First-principles data

| compound | symmetry | system | theory | result | measured |
|---|---|---|---|---|---|
| LiPd2Sn | Fm-3m, No. 225 | - | r²SCAN | density of states within about 0.2 eV of the Fermi level 0.378 states/eV per atom; mean Fermi velocity 9.233 10⁵ m/s | - |
| hcp cadmium | - | 6 GPa | DFT-LDA | density of states within about 0.2 eV of the Fermi level 0.187 states/eV per atom; mean Fermi velocity 14.69 10⁵ m/s | - |
| NbRu | Pm-3m, No. 221 | cell parameters taken from HfRu | GGA-PBE | density of states within about 0.2 eV of the Fermi level 1.766 states/eV per atom; mean Fermi velocity 2.797 10⁵ m/s | - |
| bcc cobalt | - | - | PW91 | density of states within about 0.2 eV of the Fermi level 1.426 states/eV per atom; mean Fermi velocity 3.313 10⁵ m/s; spin polarisation near the Fermi level -79.80 %; largest spin moment on one atom 1.760 μB | Co (Im-3m): ordered moment 1.7 μB (film, for Co) |